Within r2SCAN+rVV10, BeC2 (P42/mnm) is found to have a density of 1.902 g/cm³, a mean distance to the nearest neighbour of 1.414 Å, a lattice constant a of 3.354 Å, a lattice constant c of 5.129 Å and a mean distance from the Be site to its 2 nearest neighbours of 1.748 Å.
Within r²SCAN, cubic SiW (P2₁3, no. 198) is found to have a density of 12.24 g/cm³, a mean distance to the nearest neighbour of 2.433 Å, a lattice constant a of 4.862 Å and a mean distance from the W site to its 13 nearest neighbours of 2.782 Å.
Experiment gives unstrained H6RuSr2 (fluorite-type metal lattice, Fm-3m) a density of 4.25 g/cm³. Within r²SCAN, cubic H₆RuSr₂ (Fm3̄m, no. 225) (ε_biax = +1% in the (001) plane) is found to have a density of 4.221 g/cm³, a mean distance to the nearest neighbour of 1.936 Å, a shortest distance from Ru to its first shell of neighbours of 1.717 Å, a longest distance from Ru to its first shell of neighbours of 1.718 Å and a strain normal to the (001) plane of -0.436 %.
Experiment gives BiPdSc (F-43m) a = 6.427 Å (powder X-ray diffraction). Within r²SCAN, half-Heusler BiPdSc is found to have a density of 8.841 g/cm³, a mean distance to the nearest neighbour of 2.801 Å, a lattice constant a of 6.469 Å and a mean distance from the Bi site to its 4 nearest neighbours of 2.801 Å.
Within r²SCAN, Hg8SeTe7 (P-4m2) is found to have a density of 7.700 g/cm³, a mean distance to the nearest neighbour of 2.799 Å, a lattice constant a of 9.237 Å, a lattice constant c of 6.513 Å and a mean distance from the Hg site to its 4 nearest neighbours of 2.826 Å.
orthorhombic AsPSr (Cmcm, no. 63) was studied in GGA-PBEsol, where its density equals 4.625 g/cm³, its mean distance to the nearest neighbour equals 2.757 Å, its lattice constant a equals 4.030 Å, its lattice constant b equals 17.83 Å, its lattice constant c equals 3.867 Å and its mean distance from the P site to its 8 nearest neighbours equals 2.923 Å.
orthorhombic Al₂GaSb₃ (C222, no. 21) was studied in r²SCAN, where its density equals 4.623 g/cm³, its mean distance to the nearest neighbour equals 2.666 Å, its lattice constant a equals 6.164 Å, its lattice constant b equals 18.49 Å, its lattice constant c equals 6.164 Å and its mean distance from the Sb site to its 4 nearest neighbours equals 2.669 Å.
rhombohedral BiCsSeTe (R3m, no. 160) was studied in r²SCAN, where its density equals 6.022 g/cm³, its mean distance to the nearest neighbour equals 3.193 Å, its lattice constant a equals 4.482 Å, its lattice constant c equals 26.07 Å and its mean distance from the Cs site to its 6 nearest neighbours equals 3.721 Å.